With DFT-PBEsol, we obtain for trigonal Te in P3121 a cell volume per atom of 31.7 Å³/atom. In the lab, it shows a volume of 33.99 Å³/atom (diffraction).
With r2SCAN+D3(BJ)+SOC, we obtain for a two-dimensional (2D) nanosheet of AcFBrI in R3m (3 layers thick) a cleavage energy of 0.19 J m⁻².
Calculations on a (1 0 0)-oriented surface of SnAg2BeSe4 in I-4 (8.8 Å thin film) with DFT-HSE06 (remark: doubtful: it includes the strain energy of another functional's geometry) yield a surface formation energy of 0.61 J m⁻².
Calculations on Rb4SiO4 in P-1 with MS2 (remark: doubtful: it includes the strain energy of another functional's geometry) yield a ΔHf of -1.94 eV atom⁻¹.